With GGA-PBEsol, we obtain for CdPdAu6 (No. 139) a lowest q = 0 optical phonon frequency ν_opt (minus sign if imaginary) of 55.31 cm^-1.
With LDA, we obtain for MgScPdIn (No. 216) a density of states within about 0.2 eV of the Fermi energy of 0.506 states/eV per atom and an average electron speed at the Fermi level of 5.885 10⁵ m/s.
Calculations on V4Ni (No. 12) (+3% (001) biaxial strain) with r²SCAN yield a lowest q = 0 optical phonon frequency ν_opt (minus sign if imaginary) of 119.0 cm^-1.
Calculations on Fe8Co2AlSn (I4/mmm) with HSEsol yield a density of states within about 0.4 eV of the Fermi energy of 0.364 states/eV per atom, a spin polarization ratio near the Fermi energy of -39.15 % and a maximum local spin moment of 3.151 μ_B.
Calculations on Ti3Ru2Zn (No. 123) with PET-OMAD-S (machine-learned potential) yield a lowest q = 0 optical phonon frequency ν_opt (minus sign if imaginary) of 106.6 cm^-1.
With r²SCAN+D3(BJ), we obtain for KRb2Ag3Sb2 (No. 166) a heat of formation of -0.38 eV/atom.
Calculations on Na2HgBrCl3 (No. 38) with PET-OMAD-S+D3(BJ) (machine-learned potential) yield a bulk elastic modulus of 21 GPa.
Calculations on Mg3SSe2 (Immm) (+1% biaxial strain in the (001) plane) with r²SCAN yield an atomic volume of 19.7 Å³ per atom.
With HSE, we obtain for RbLiZnF6 (No. 149) (uniaxial [0001] strain of -0.75%) a density of states within about 0.2 eV of the Fermi energy of 0.856 states/eV per atom.
With GGA-PBEsol, we obtain for Mn3BiI3 (No. 6) (remark: not the ground state) a density of states within about 0.2 eV of the Fermi energy of 0.902 states/eV per atom, a spin polarization ratio near the Fermi energy of -91.65 % and a maximum local spin moment of 4.236 μ_B.
With HSE, we obtain for SrGeNb2O8 (No. 12) ((001) in-plane biaxial strain of -3%, no out-of-plane cell relaxation) a lowest q = 0 optical phonon frequency ν_opt (minus sign if imaginary) of 47.74 cm^-1.
With LDA, we obtain for Mo2Cr3Fe (No. 166) (12 GPa) a computed electronic band gap of 0.00 eV.
Experiment gives unstrained PdSe2 (Pbca) a volume of 21.20 Å³/atom (diffraction). Calculations on 1T-PdSe2 (uniaxial [0001] strain of -2%) with SCAN yield an atomic volume of 20.0 Å³ per atom.
With r²SCAN, we obtain for Sn3PbS8 (No. 89) a heat of formation of -0.26 eV/atom.
Calculations on CaAu2AgZn2 (No. 164) (-1% (0001) biaxial strain) with MACE-MPA-0 (machine-learned potential) yield a lowest q = 0 optical phonon frequency ν_opt (minus sign if imaginary) of 51.60 cm^-1.
With r²SCAN, we obtain for WAs2 (No. 12) (-1.2% (010) biaxial strain) (remark: without LO-TO splitting) a highest-frequency Γ mode without LO–TO splitting of 305 cm^-1.
Calculations on PdIrGe2 (Pmc21) with r²SCAN yield an atomic volume of 15.9 Å³ per atom.
With r²SCAN, we obtain for SrB2PtO6 (R-3) (at 6 GPa) (remark: without LO-TO splitting) a highest-frequency Γ mode without LO–TO splitting of 1309 cm^-1.
With HSE, we obtain for Hf3SnC (No. 221) a computed electronic band gap of 0.00 eV.
With BEEF-vdW, we obtain for Pt3TeS5 (Cm) (-1.5% uniaxial strain along [010]) (remark: doubtful: it relaxed to a cell whose proportions differ from the given one's by over 8%) a computed electronic band gap of 0.55 eV.
With rev-vdW-DF2, we obtain for ScZr2ZnN (No. 123) a heat of formation of -0.97 eV/atom.
With HSE06+D3, we obtain for PdSe2Br6 (P-1) (at 4 GPa) (remark: without LO-TO splitting) a highest-frequency Γ mode without LO–TO splitting of 305 cm^-1.
With GGA-PBEsol, we obtain for SrRuIrAs2 (No. 119) (remark: without LO-TO splitting) a highest-frequency Γ mode without LO–TO splitting of 261 cm^-1.
Calculations on ScAlN2 (No. 156) (+2% (11-20) biaxial strain) with PBEsol on HSE06 bands + SOC yield a 300 K electron mobility averaged over x, y and z of 140.9 cm2/V·s, an electron mobility (strain-plane average, 300 K) of 125.1 cm2/V·s and an electron drift mobility at 300 K, perpendicular to the strain plane of 172.3 cm2/V·s.